DFT results

As measured, GdFeO3 (Pnma) has a formation enthalpy of -1360 kJ/mol (298.15 K, solid-state electrochemical cells and DSC).
Task: estimate the B3LYP result for orthorhombic GdFeO3.
Answer: formation enthalpy -2.80 eV/atom

Task: estimate the PBE+U result for orthopyroxene-type MnGeO3.
Answer: formation enthalpy -2.04 eV/atom

Q: What does BEEF-vdW give for cesium cadmium indium telluride (CsCdInTe3) (C2/c)?
A: The formation enthalpy is -0.67 eV/atom.

Task: estimate the PBE0 result for BaDy2CuO5 (Pnma).
Answer: formation enthalpy -2.86 eV/atom